r2SCAN predicts that PtCoAl4 (space group I422) has a V/N of 15 Å³ per atom.

RPBE+D3 gives InGaAl2O6 (space group R3) a V/N of 11 Å³ per atom.

PET-OMAD-S (machine-learned potential) predicts that HfNbN2 (space group P-6m2) has a V/N of 11 Å³ per atom.

SevenNet-0 (machine-learned potential) gives Bi4O4TeSe (space group Cmmm) a V/N of 20 Å³ per atom.

GFN1-xTB (tight binding) gives GeSi2N4 (space group Cc) a V/N of 11 Å³ per atom.

rev-vdW-DF2 gives CsRbCd2Br6 (space group Fm-3m) a V/N of 34 Å³ per atom.

SevenNet-l3i5+D3(BJ) (machine-learned potential) gives HfGeO4 (space group I41/a) a V/N of 10 Å³ per atom. Experiment gives HfGeO4 (I41/a) a volume of 10.34 Å³/atom (diffraction).

rev-vdW-DF2 gives WSTe (space group R3m) a V/N of 22 Å³ per atom.

PBE+D3(BJ) gives In3SbP2 (space group I-4m2) a V/N of 29 Å³ per atom.

PET-OMat-S (machine-learned potential) predicts that TiNb2N3 (space group Cmcm) has a V/N of 11 Å³ per atom.

revPBE gives Co4HfZrSi4 (space group Cmmm) a V/N of 14 Å³ per atom.

r2SCAN predicts that ZrOSe (space group P2_13) has a V/N of 17 Å³ per atom.